Relaxed structures from a DFT study of Br on O's site in BeO (P63mc)

They can include metastable forms and reference structures, such as a clean host or a free molecule. Learned potentials proposed many of the starting structures, and made any amorphous part.

A periodic cell (Be112BrO111, atomic moments summing to 0.6 μB), relaxed in r2SCAN:
224
Lattice="-1.3454 11.6517 -4.3705 -9.4179 6.991 4.3705 9.4179 -2.3303 8.741" pbc="T T T"
O -2.666 10.775 -2.788
O -4.11 13.279 -2.787
O -1.334 8.528 -2.726
O 0.076 10.812 -2.722
Be -1.339 10.076 -2.196
Be -3.215 12.126 -1.999
O -0.002 3.154 -0.626
O -1.347 5.456 -0.546
O -2.691 7.769 -0.536
O 0.002 7.774 -0.538
O -4.053 10.05 -0.466
O -1.345 10.102 -0.533
O 1.357 10.088 -0.533
O -5.431 12.437 -0.467
O -6.727 14.757 -0.537
O -2.714 12.415 -0.436
Be -1.353 3.913 -0.026
Be -2.697 6.227 -0.01
Be -0.001 6.228 -0.007
Be -4.044 8.524 0.012
Be -1.351 8.547 -0.004
Be 1.35 8.54 0
Be 0.004 10.845 0.035
Be -5.385 10.873 0.014
Be -2.71 10.851 0.042
Be -6.749 13.208 0.011
Be -4.067 13.199 0.041
Be -1.349 13.201 0.021
Be -8.066 15.524 -0.01
Be -5.384 15.53 -0.006
Br -0.05 1.524 1.638
O -4.045 3.904 1.646
O -1.362 3.982 1.65
O -5.386 6.215 1.647
O -2.708 6.244 1.646
O 2.704 6.235 1.641
O -6.713 8.548 1.629
O 1.344 8.553 1.646
O 4.037 8.551 1.639
O -8.061 10.884 1.629
O 2.686 10.879 1.646
O -9.42 13.202 1.646
O -8.056 15.508 1.645
O -5.377 15.531 1.648
O 1.369 3.959 1.657
O 0.002 6.242 1.651
O -4.04 8.537 1.668
O -1.348 8.552 1.651
O -5.387 10.87 1.673
O -2.692 10.864 1.683
O -0.001 10.866 1.669
O -6.735 13.206 1.667
O -4.046 13.208 1.682
O -1.338 13.205 1.66
Be -2.707 3.125 2.176
Be 2.706 3.115 2.198
Be -4.043 5.443 2.182
Be 4.041 5.445 2.187
Be -1.376 5.511 2.185
Be 1.374 5.504 2.185
Be -5.376 7.763 2.182
Be -2.697 7.783 2.189
Be -0.002 7.788 2.187
Be 2.691 7.781 2.172
Be -6.727 10.097 2.178
Be -4.043 10.091 2.196
Be -1.349 10.096 2.203
Be 1.349 10.099 2.196
Be 4.028 10.101 2.173
Be -8.074 12.436 2.179
Be -5.391 12.423 2.193
Be -2.694 12.424 2.192
Be 0.006 12.425 2.194
Be -6.718 14.746 2.186
Be -9.417 14.751 2.179
Be -4.043 14.755 2.197
Be -8.025 17.027 2.184
Be 1.65 0.598 2.312
Be -0.002 3.46 2.312
O -8.033 7.743 3.746
O 4.055 0.774 3.838
O -2.688 3.105 3.838
O 2.689 3.106 3.844
O 5.381 3.11 3.834
O -6.713 5.427 3.824
O -4.03 5.438 3.835
O 1.344 5.449 3.837
O 4.031 5.439 3.834
O -1.352 5.453 3.84
O -5.374 7.763 3.835
O -2.69 7.772 3.84
O -0.008 7.773 3.836
O 2.667 7.76 3.804
O 5.37 7.761 3.809
O -6.737 10.092 3.844
O -4.041 10.096 3.848
O -1.347 10.097 3.847
O 1.344 10.096 3.84
O 4.026 10.095 3.809
O -8.073 12.438 3.832
O -5.385 12.422 3.844
O -2.69 12.426 3.84
O 0.003 12.425 3.838
O -6.722 14.759 3.835
O -4.04 14.755 3.838
O 1.403 0.749 3.892
O 0.003 3.168 3.893
Be -9.423 8.542 3.911
Be -8.053 6.193 4.344
Be 4.008 8.532 4.339
Be 6.724 8.52 4.335
Be 4.044 -0.782 4.373
Be 2.724 1.559 4.409
Be 5.392 1.56 4.371
Be -1.371 3.902 4.403
Be 1.365 3.906 4.408
Be 4.041 3.892 4.374
Be -5.372 6.206 4.364
Be -2.694 6.223 4.373
Be -0.003 6.225 4.375
Be 2.689 6.22 4.37
Be 5.376 6.225 4.388
Be -6.711 8.536 4.355
Be -4.03 8.546 4.369
Be -1.347 8.548 4.374
Be 1.339 8.544 4.368
Be -8.072 10.894 4.354
Be -5.383 10.873 4.377
Be -2.692 10.875 4.375
Be 0.002 10.873 4.375
Be 2.697 10.863 4.391
Be -6.721 13.21 4.364
Be -4.036 13.2 4.37
Be -1.344 13.197 4.37
Be 1.351 13.196 4.372
Be -5.38 15.536 4.367
Be -2.69 15.523 4.352
O 3.924 8.479 5.942
O 6.712 -0.766 5.988
O 2.701 1.554 6.038
O 5.381 1.558 6.016
O -1.354 3.885 6.037
O 1.35 3.881 6.039
O 4.035 3.88 6.019
O 6.721 3.891 6.015
O -5.358 6.204 6.021
O -2.685 6.213 6.022
O -0.006 6.211 6.023
O 2.669 6.192 6.017
O 5.363 6.215 6.027
O -6.648 8.527 6.029
O -4.009 8.548 6.02
O -1.346 8.544 6.021
O 1.313 8.537 6.016
O -5.38 10.877 6.028
O -2.691 10.878 6.023
O -0.004 10.873 6.02
O 2.681 10.858 6.028
O -4.036 13.2 6.016
O -1.344 13.199 6.016
O 1.348 13.195 6.018
O -2.691 15.518 5.988
Be 6.727 0.788 6.535
Be 8.064 3.124 6.542
Be 6.708 5.456 6.549
Be 2.65 7.746 6.535
Be 2.698 12.402 6.55
Be -1.34 14.749 6.535
Be -4.041 14.751 6.543
Be 4.044 0.775 6.566
Be 0 3.104 6.558
Be 2.701 3.107 6.566
Be 5.381 3.113 6.552
Be -4.022 5.427 6.552
Be -1.345 5.438 6.559
Be 1.341 5.433 6.558
Be 4.038 5.443 6.55
Be -5.308 7.76 6.557
Be -2.677 7.769 6.551
Be -0.008 7.768 6.553
Be 5.325 7.871 6.597
Be 4.096 9.999 6.596
Be -4.028 10.104 6.556
Be -1.344 10.102 6.551
Be 1.35 10.096 6.551
Be -2.691 12.431 6.557
Be 0.003 12.422 6.551
O 8.034 -1.576 8.094
O 4.043 0.771 8.21
O 6.734 0.795 8.18
O 0.001 3.098 8.198
O 2.694 3.099 8.206
O 5.381 3.111 8.202
O -4.032 5.435 8.198
O -1.345 5.436 8.206
O 1.341 5.434 8.207
O 4.03 5.424 8.204
O -2.689 7.772 8.195
O -0.003 7.766 8.205
O 2.684 7.763 8.195
O -1.352 10.104 8.198
O 1.331 10.099 8.204
O -2.692 12.435 8.207
O 0.003 12.425 8.201
O -1.328 14.755 8.18
Be 6.705 -0.766 8.707
Be 5.381 1.559 8.738
Be 1.348 3.871 8.723
Be 4.034 3.881 8.737
Be -2.696 6.22 8.721
Be 0 6.214 8.724
Be 2.699 6.217 8.721
Be -1.35 8.555 8.72
Be 1.352 8.55 8.721
Be -2.694 10.884 8.738
Be -0.004 10.873 8.733
Be -1.341 13.201 8.736
O 1.353 3.866 10.363
O 0.002 6.215 10.391
O -1.354 8.562 10.361
Be -1.39 5.412 10.847
Be 2.7 3.09 10.913
Be 1.389 5.409 10.852
Be -0.001 7.819 10.851

A periodic cell (Be52BrO51, charge +1), relaxed in HSE06 with forces of up to 0.32 eV/Å left:
104
Lattice="6.7271 6.991 0 -2.6908 9.3213 0 4.0363 2.3303 8.741" pbc="T T T"
Be 2.703 10.878 0
Be 1.341 13.194 0.001
Be 4.03 13.214 0
Br 6.731 8.546 1.615
O 4.026 3.86 1.656
O 1.373 3.95 1.659
O 0.009 6.207 1.651
O 2.694 6.228 1.653
O 5.324 6.161 1.658
O -1.302 8.489 1.658
O 1.334 8.541 1.651
O 3.966 8.538 1.655
O 0.075 10.851 1.66
O 2.718 10.879 1.653
O 5.365 10.953 1.657
O 4.021 13.227 1.653
Be 2.7 3.098 2.196
Be 3.999 5.382 2.188
Be 1.373 5.485 2.187
Be 0.026 7.721 2.192
Be 2.639 7.773 2.189
Be 1.414 10.093 2.186
Be 4.042 10.11 2.196
Be 2.692 12.429 2.186
Be 5.352 12.489 2.188
Be 4.027 14.756 2.195
Be 5.06 7.587 2.319
Be -1.028 9.91 2.321
Be 6.729 10.468 2.321
O 2.688 3.1 3.848
O 1.348 5.447 3.834
O 4.027 5.424 3.844
O 0.004 7.76 3.843
O 2.683 7.772 3.838
O 1.36 10.092 3.833
O 4.047 10.098 3.84
O 2.69 12.429 3.84
O 5.38 12.442 3.837
O 4.036 14.767 3.837
O 5.335 7.744 3.885
O 8.116 7.739 3.886
O 6.727 10.15 3.885
Be 1.36 3.907 4.397
Be 4.037 3.876 4.371
Be 2.683 6.224 4.369
Be 5.381 6.191 4.396
Be 1.343 8.543 4.383
Be 6.726 8.545 4.387
Be 4.01 8.556 4.407
Be 0.029 10.871 4.396
Be 2.698 10.869 4.364
Be 5.362 10.898 4.407
Be 4.039 13.212 4.364
Be 6.73 13.206 4.383
Be 5.387 15.506 4.41
O 4.037 3.883 6.046
O 2.681 6.23 6.005
O 5.394 6.217 6.017
O 1.341 8.548 6.027
O 4.031 8.547 6.035
O 6.731 8.549 6.018
O 9.421 8.531 6.018
O 2.696 10.86 6.002
O 5.371 10.883 6.034
O 8.065 10.887 6.018
O 4.053 13.209 6.003
O 6.732 13.207 6.026
O 5.381 15.522 6.039
Be 2.646 3.08 6.499
Be 4.033 5.493 6.494
Be 2.742 12.399 6.488
Be 2.682 7.779 6.56
Be 5.384 7.775 6.553
Be 8.07 7.755 6.556
Be 1.35 10.095 6.557
Be 4.037 10.094 6.563
Be 6.718 10.104 6.554
Be 5.393 12.433 6.56
Be 8.073 12.438 6.557
Be 4.038 14.751 6.561
Be 6.731 14.756 6.568
O 4.036 5.488 8.12
O 9.377 10.074 8.123
O 2.736 12.403 8.117
Be 4.039 3.884 8.234
O 6.719 5.425 8.214
O 2.686 7.783 8.207
O 5.385 7.774 8.2
O 8.062 7.755 8.204
O 4.04 10.095 8.205
O 6.721 10.096 8.2
O 5.398 12.427 8.207
O 8.085 12.427 8.212
O 6.728 14.76 8.214
O 8.07 17.101 8.212
Be 5.388 6.233 8.722
Be 4.039 8.546 8.733
Be 6.726 8.547 8.733
Be 9.397 8.53 8.723
Be 2.704 10.862 8.724
Be 5.382 10.873 8.734
Be 8.054 10.871 8.721
Be 4.059 13.194 8.725
Be 9.415 13.231 8.723

A periodic cell (Be52BrO51, net moment 1 μB), relaxed in HSE06 with forces of up to 0.13 eV/Å left:
104
Lattice="6.7271 6.991 0 -2.6908 9.3213 0 4.0363 2.3303 8.741" pbc="T T T"
Be 1.361 8.535 0.017
Be 2.698 10.885 0.003
Be 1.337 13.212 0.025
O 5.397 6.126 1.59
O -0.009 6.202 1.643
O 2.606 6.179 1.567
Br 6.686 8.504 1.63
O 3.974 8.616 1.588
O 2.71 10.898 1.649
O 5.367 10.958 1.647
O 4.026 13.218 1.646
O 1.356 3.927 1.651
O 4.018 3.887 1.664
O -1.279 8.486 1.651
O 1.359 8.528 1.661
O 0.078 10.852 1.658
Be 2.708 3.112 2.194
Be 1.345 5.463 2.166
Be 3.989 5.541 2.228
Be 0.052 7.723 2.185
Be 2.768 7.685 2.228
Be 1.421 10.075 2.182
Be 4.038 10.118 2.174
Be 2.673 12.451 2.183
Be 5.35 12.484 2.183
Be 4.038 14.755 2.175
Be -1.039 9.921 2.308
Be 6.72 10.428 2.305
Be 4.869 7.476 2.377
O 2.683 3.093 3.847
O 1.346 5.449 3.827
O -0.004 7.76 3.844
O 1.358 10.096 3.836
O 4.048 10.096 3.831
O 2.693 12.422 3.841
O 5.378 12.442 3.836
O 4.032 14.765 3.831
O 4.022 5.385 3.906
O 8.124 7.735 3.887
O 2.645 7.79 3.9
O 5.365 7.76 3.93
O 6.728 10.157 3.885
Be 1.361 3.912 4.386
Be 4.036 3.858 4.378
Be 2.691 6.229 4.371
Be 5.369 6.196 4.393
Be 1.327 8.549 4.391
Be 4.011 8.543 4.402
Be 6.729 8.546 4.385
Be 0.028 10.869 4.39
Be 2.702 10.863 4.356
Be 5.361 10.895 4.396
Be 4.035 13.214 4.359
Be 6.729 13.209 4.375
Be 5.38 15.504 4.4
O 4.039 3.867 6.05
O 2.679 6.228 6.013
O 5.393 6.208 6.024
O 9.422 8.53 6.013
O 1.325 8.55 6.038
O 4.026 8.552 6.038
O 6.734 8.551 6.019
O 2.7 10.858 6
O 5.373 10.882 6.027
O 8.067 10.89 6.009
O 4.05 13.208 6.005
O 6.727 13.208 6.022
O 5.374 15.521 6.034
Be 2.651 3.081 6.5
Be 4.03 5.476 6.495
Be 5.377 7.768 6.539
Be 6.722 10.105 6.549
Be 2.736 12.398 6.496
Be 2.677 7.779 6.553
Be 8.07 7.756 6.553
Be 1.352 10.095 6.553
Be 4.041 10.095 6.562
Be 5.39 12.43 6.56
Be 8.072 12.442 6.551
Be 4.035 14.751 6.566
Be 6.72 14.759 6.571
O 4.03 5.474 8.124
O 9.376 10.073 8.11
O 2.737 12.4 8.125
O 6.719 5.425 8.219
O 2.682 7.78 8.199
O 5.367 7.759 8.173
O 8.062 7.755 8.186
O 4.05 10.092 8.203
O 6.721 10.097 8.181
O 5.398 12.426 8.207
O 8.078 12.445 8.19
O 6.721 14.766 8.216
O 8.088 17.093 8.192
Be 4.035 3.875 8.286
Be 5.38 6.222 8.72
Be 4.036 8.542 8.727
Be 6.707 8.536 8.704
Be 9.412 8.522 8.713
Be 2.713 10.858 8.725
Be 8.054 10.887 8.712
Be 4.06 13.194 8.734
Be 9.412 13.228 8.718
Be 8.066 15.544 8.738

A periodic cell (Be52BrO51, charge -1), relaxed in HSE06:
104
Lattice="6.7271 6.991 0 -2.6908 9.3213 0 4.0363 2.3303 8.741" pbc="T T T"
Be 1.363 8.538 0.042
Be 0.025 10.866 0
Be 2.697 10.887 0.006
Be 1.337 13.214 0.051
O 2.548 6.158 1.528
O 4.02 3.828 1.645
O 1.348 3.922 1.649
O 5.45 6.111 1.565
O -0.021 6.203 1.641
Br 6.684 8.503 1.638
O 1.309 8.566 1.642
O 3.992 8.668 1.565
O 2.711 10.9 1.647
O 5.374 10.964 1.646
O 4.03 13.206 1.644
O -1.282 8.48 1.651
O 0.07 10.854 1.656
Be 2.722 3.119 2.184
Be 1.335 5.46 2.155
Be 0.069 7.734 2.174
Be 1.42 10.063 2.171
Be 4.034 10.122 2.165
Be 2.656 12.455 2.173
Be 5.35 12.485 2.179
Be 4.039 14.745 2.166
Be 3.976 5.81 2.329
Be 2.987 7.543 2.328
Be -1.034 9.915 2.302
Be 6.721 10.424 2.302
Be 4.87 7.473 2.404
O 1.349 5.456 3.824
O -0.011 7.763 3.845
O 1.355 10.106 3.838
O 4.053 10.1 3.83
O 2.699 12.413 3.844
O 5.38 12.443 3.836
O 4.033 14.761 3.831
O 2.68 3.09 3.851
O 8.132 7.734 3.888
O 6.736 10.167 3.886
O 4.028 5.346 3.963
O 2.614 7.82 3.953
O 5.412 7.788 3.964
Be 4.039 3.84 4.378
Be 1.369 3.922 4.382
Be 2.712 6.244 4.364
Be 5.36 6.205 4.38
Be 4.016 8.534 4.39
Be 1.311 8.562 4.393
Be 6.749 8.557 4.397
Be 0.03 10.871 4.386
Be 2.706 10.859 4.35
Be 5.363 10.896 4.394
Be 4.032 13.214 4.356
Be 6.734 13.214 4.369
Be 5.375 15.503 4.396
O 2.679 6.23 6.021
O 5.397 6.209 6.025
O 9.423 8.531 6.012
O 1.315 8.557 6.046
O 4.03 8.556 6.04
O 6.748 8.561 6.03
O 2.703 10.856 5.998
O 5.376 10.886 6.026
O 8.072 10.897 6.007
O 4.049 13.207 6.004
O 6.726 13.212 6.018
O 5.37 15.522 6.033
O 4.042 3.853 6.061
Be 2.651 3.08 6.507
Be 4.032 5.473 6.486
Be 2.677 7.783 6.546
Be 5.38 7.769 6.532
Be 2.737 12.393 6.5
Be 8.074 12.448 6.548
Be 8.073 7.756 6.563
Be 1.352 10.096 6.554
Be 4.044 10.093 6.563
Be 6.727 10.112 6.557
Be 5.391 12.433 6.561
Be 4.033 14.753 6.568
Be 6.717 14.763 6.575
O 4.028 5.47 8.121
O 9.375 10.073 8.109
O 2.738 12.397 8.126
O 6.713 5.424 8.213
O 2.683 7.781 8.196
O 5.359 7.755 8.159
O 8.063 7.755 8.184
O 4.049 10.091 8.198
O 6.722 10.104 8.177
O 5.398 12.434 8.2
O 8.078 12.455 8.179
O 6.723 14.765 8.21
O 8.096 17.091 8.182
Be 4.032 3.871 8.293
Be 5.378 6.222 8.72
Be 4.037 8.543 8.727
Be 6.701 8.536 8.704
Be 9.415 8.516 8.725
Be 2.716 10.854 8.732
Be 8.05 10.895 8.724
Be 9.411 13.229 8.716
Be 8.064 15.544 8.739

A periodic cell (Be52BrO51, charge +1), relaxed in DD-RSH-CAM:
104
Lattice="6.7271 6.991 0 -2.6908 9.3213 0 4.0363 2.3303 8.741" pbc="T T T"
Be 2.701 10.877 0.001
Be 4.031 13.213 0.001
Br 6.729 8.546 1.604
O 4.025 3.859 1.654
O 1.371 3.952 1.66
O 0.01 6.208 1.651
O 2.695 6.227 1.653
O 5.32 6.161 1.66
O -1.298 8.489 1.659
O 1.334 8.541 1.651
O 3.965 8.534 1.657
O 0.076 10.85 1.661
O 2.719 10.879 1.655
O 5.365 10.956 1.658
O 4.02 13.228 1.655
Be 2.702 3.099 2.202
Be 4.001 5.38 2.19
Be 1.376 5.484 2.188
Be 0.025 7.719 2.191
Be 2.637 7.774 2.189
Be 1.413 10.095 2.187
Be 4.039 10.112 2.2
Be 2.691 12.429 2.19
Be 5.352 12.489 2.188
Be 4.026 14.755 2.199
Be 5.058 7.586 2.319
Be -1.025 9.908 2.323
Be 6.728 10.472 2.321
O 1.347 5.448 3.837
O 4.026 5.423 3.847
O 0.006 7.761 3.846
O 2.683 7.771 3.84
O 1.362 10.092 3.836
O 4.048 10.097 3.842
O 2.691 12.429 3.844
O 5.38 12.444 3.839
O 4.035 14.767 3.84
O 2.689 3.099 3.852
O 5.332 7.742 3.884
O 8.121 7.734 3.888
O 6.725 10.156 3.885
Be 1.359 3.909 4.396
Be 4.036 3.876 4.372
Be 2.682 6.223 4.369
Be 5.38 6.192 4.395
Be 1.344 8.542 4.383
Be 6.728 8.546 4.385
Be 4.01 8.554 4.407
Be 0.03 10.868 4.397
Be 2.699 10.868 4.365
Be 5.362 10.9 4.406
Be 4.04 13.213 4.366
Be 6.73 13.208 4.383
Be 5.389 15.505 4.411
O 4.037 3.883 6.048
O 2.682 6.232 6.005
O 5.395 6.218 6.015
O 1.34 8.549 6.029
O 4.031 8.55 6.034
O 6.727 8.547 6.012
O 9.42 8.531 6.017
O 2.695 10.859 6.003
O 5.375 10.882 6.034
O 8.066 10.887 6.016
O 4.053 13.209 6.004
O 6.733 13.206 6.029
O 5.38 15.523 6.041
Be 2.645 3.08 6.499
Be 4.033 5.495 6.494
Be 2.743 12.398 6.489
Be 2.683 7.78 6.559
Be 5.381 7.774 6.552
Be 8.068 7.756 6.555
Be 1.348 10.096 6.556
Be 4.037 10.097 6.56
Be 6.72 10.103 6.551
Be 5.393 12.433 6.558
Be 8.075 12.437 6.557
Be 4.038 14.751 6.562
Be 6.73 14.756 6.568
O 4.036 5.484 8.116
O 9.377 10.074 8.119
O 2.734 12.403 8.114
Be 4.038 3.883 8.229
O 6.721 5.428 8.217
O 2.686 7.781 8.206
O 5.385 7.774 8.199
O 8.063 7.758 8.203
O 4.041 10.094 8.203
O 6.721 10.096 8.198
O 5.397 12.428 8.207
O 8.084 12.429 8.214
O 6.729 14.758 8.216
O 8.071 17.098 8.215
Be 5.387 6.233 8.718
Be 4.039 8.546 8.733
Be 6.725 8.547 8.733
Be 9.399 8.528 8.719
Be 2.705 10.86 8.72
Be 5.382 10.873 8.733
Be 8.053 10.873 8.717
Be 4.059 13.194 8.721
Be 9.415 13.231 8.72
Be 5.379 15.526 8.739

A periodic cell (Be52BrO51, net moment 1 μB), relaxed in DD-RSH-CAM with forces of up to 0.17 eV/Å left:
104
Lattice="6.7271 6.991 0 -2.6908 9.3213 0 4.0363 2.3303 8.741" pbc="T T T"
Be 1.361 8.535 0.016
Be 2.697 10.884 0.002
Be 1.337 13.211 0.024
O 5.395 6.123 1.591
O -0.009 6.204 1.644
O 2.603 6.178 1.568
Br 6.692 8.507 1.629
O 3.971 8.616 1.589
O 2.71 10.896 1.649
O 4.027 13.218 1.647
O 1.352 3.932 1.654
O 4.018 3.881 1.663
O -1.276 8.487 1.653
O 1.356 8.529 1.66
O 0.079 10.847 1.66
O 5.369 10.962 1.65
Be 2.708 3.112 2.194
Be 1.346 5.465 2.163
Be 3.988 5.54 2.226
Be 0.051 7.723 2.184
Be 2.766 7.685 2.226
Be 1.421 10.075 2.182
Be 4.038 10.117 2.174
Be 2.673 12.449 2.182
Be 5.349 12.486 2.181
Be 4.036 14.753 2.175
Be -1.031 9.916 2.312
Be 6.72 10.439 2.309
Be 4.871 7.476 2.376
O 2.684 3.094 3.848
O 1.346 5.45 3.827
O -0.002 7.759 3.845
O 1.359 10.096 3.837
O 4.047 10.097 3.833
O 2.693 12.422 3.842
O 5.378 12.443 3.836
O 4.033 14.764 3.833
O 4.022 5.384 3.908
O 8.129 7.732 3.888
O 2.644 7.79 3.902
O 5.361 7.758 3.933
O 6.728 10.163 3.885
Be 1.361 3.913 4.388
Be 4.036 3.861 4.377
Be 2.691 6.229 4.372
Be 5.369 6.196 4.396
Be 1.329 8.548 4.391
Be 4.01 8.543 4.405
Be 6.727 8.545 4.388
Be 0.029 10.869 4.391
Be 2.702 10.864 4.357
Be 5.36 10.896 4.397
Be 4.035 13.213 4.359
Be 6.73 13.209 4.375
Be 5.382 15.503 4.401
O 4.039 3.867 6.049
O 2.679 6.228 6.014
O 5.392 6.208 6.024
O 9.422 8.53 6.012
O 1.326 8.551 6.039
O 4.026 8.552 6.039
O 6.734 8.55 6.02
O 2.7 10.859 6
O 5.373 10.882 6.028
O 8.068 10.889 6.009
O 4.049 13.207 6.004
O 6.727 13.208 6.023
O 5.374 15.521 6.035
Be 2.65 3.08 6.5
Be 4.03 5.477 6.493
Be 5.376 7.768 6.54
Be 6.722 10.104 6.55
Be 2.736 12.397 6.494
Be 2.677 7.779 6.554
Be 8.07 7.756 6.554
Be 1.352 10.095 6.553
Be 4.04 10.095 6.561
Be 5.391 12.43 6.559
Be 8.073 12.442 6.551
Be 4.035 14.75 6.564
Be 6.721 14.759 6.571
O 4.03 5.472 8.119
O 9.379 10.074 8.105
O 2.734 12.402 8.12
O 6.718 5.425 8.218
O 2.683 7.779 8.2
O 5.366 7.759 8.174
O 8.062 7.755 8.187
O 4.049 10.092 8.203
O 6.721 10.097 8.181
O 5.397 12.427 8.206
O 8.078 12.446 8.19
O 6.722 14.765 8.215
O 8.088 17.092 8.192
Be 4.035 3.876 8.276
Be 5.379 6.223 8.718
Be 4.035 8.542 8.727
Be 6.705 8.535 8.706
Be 9.412 8.521 8.714
Be 2.714 10.857 8.723
Be 8.053 10.888 8.712
Be 4.06 13.194 8.732
Be 9.411 13.229 8.716
Be 8.067 15.543 8.738

A periodic cell (Be52BrO51, charge -1), relaxed in DD-RSH-CAM:
104
Lattice="6.7271 6.991 0 -2.6908 9.3213 0 4.0363 2.3303 8.741" pbc="T T T"
Be 1.36 8.539 0.041
Be 2.696 10.887 0.004
Be 1.337 13.21 0.049
O 2.551 6.159 1.533
O 5.452 6.104 1.564
O -0.02 6.204 1.641
Br 6.688 8.507 1.639
O 1.295 8.573 1.635
O 3.988 8.673 1.564
O 2.71 10.897 1.645
O 5.375 10.966 1.648
O 1.329 13.129 1.637
O 4.031 13.204 1.642
O 1.345 3.926 1.651
O -1.283 8.48 1.652
O 0.067 10.85 1.657
Be 2.724 3.115 2.184
Be 1.338 5.462 2.152
Be 0.066 7.736 2.169
Be 1.417 10.063 2.167
Be 4.03 10.123 2.163
Be 2.654 12.45 2.169
Be 5.35 12.485 2.177
Be 4.037 14.742 2.164
Be 3.981 5.823 2.331
Be 2.997 7.542 2.329
Be -1.032 9.911 2.304
Be 6.721 10.432 2.305
Be 4.878 7.479 2.403
O 1.349 5.456 3.827
O -0.009 7.762 3.846
O 1.356 10.104 3.839
O 4.052 10.101 3.833
O 2.697 12.415 3.844
O 5.379 12.445 3.836
O 4.033 14.76 3.833
O 2.682 3.091 3.852
O 8.135 7.731 3.888
O 6.735 10.171 3.887
O 4.028 5.353 3.964
O 2.62 7.816 3.954
O 5.41 7.787 3.971
Be 2.705 10.86 4.349
Be 4.039 3.847 4.374
Be 1.368 3.921 4.383
Be 2.707 6.242 4.373
Be 5.363 6.206 4.388
Be 4.017 8.537 4.397
Be 1.318 8.559 4.389
Be 6.745 8.555 4.401
Be 0.031 10.87 4.386
Be 5.363 10.898 4.394
Be 4.031 13.214 4.355
Be 6.734 13.215 4.369
Be 5.378 15.503 4.396
O 2.679 6.23 6.024
O 5.396 6.21 6.028
O 9.423 8.531 6.012
O 1.317 8.556 6.045
O 4.031 8.556 6.043
O 6.748 8.56 6.032
O 2.702 10.856 5.998
O 5.376 10.886 6.026
O 8.072 10.896 6.008
O 4.048 13.207 6.004
O 6.727 13.212 6.019
O 5.371 15.522 6.033
O 4.041 3.855 6.061
Be 2.651 3.079 6.507
Be 4.033 5.474 6.489
Be 2.677 7.784 6.548
Be 5.38 7.77 6.537
Be 2.737 12.393 6.498
Be 8.073 12.448 6.549
Be 8.074 7.756 6.564
Be 1.351 10.094 6.553
Be 4.043 10.094 6.562
Be 6.727 10.112 6.558
Be 5.391 12.434 6.559
Be 4.033 14.752 6.567
Be 6.718 14.764 6.573
O 4.028 5.468 8.118
O 9.377 10.073 8.106
O 2.735 12.397 8.121
O 6.711 5.423 8.212
O 2.683 7.78 8.196
O 5.36 7.755 8.162
O 8.063 7.753 8.185
O 4.046 10.09 8.197
O 6.721 10.104 8.178
O 5.396 12.436 8.198
O 8.079 12.456 8.179
O 6.725 14.763 8.207
O 8.096 17.089 8.181
Be 4.031 3.87 8.284
Be 5.378 6.223 8.718
Be 4.036 8.543 8.727
Be 6.7 8.536 8.71
Be 9.416 8.511 8.726
Be 2.714 10.853 8.728
Be 8.048 10.897 8.726
Be 4.06 13.196 8.738
Be 9.411 13.23 8.714
Be 8.064 15.543 8.737
